First-principles data

EAM (force field) gives AgCuAl₂ [P4mm, #99] (uniaxial [100] strain of +1.5%) a volume per atom of 15.7 Å3/atom.

GGA-PBEsol predicts that L11 NiCu [R3̄m, #166] (uniaxial [11̄00] strain of -0.8%) has a volume per atom of 10.7 Å3/atom.

PET-OMAD-S (machine-learned potential) gives TiPdGe [P-62m] a volume per atom of 15.2 Å3/atom. In experiments on it, the volume is 15.52 Å³/atom (293 K, diffraction).

r²SCAN gives Pb2Cd2SnTe5 [R3m] (+0.75% biaxial strain in the (0001) plane) a volume per atom of 31.8 Å3/atom.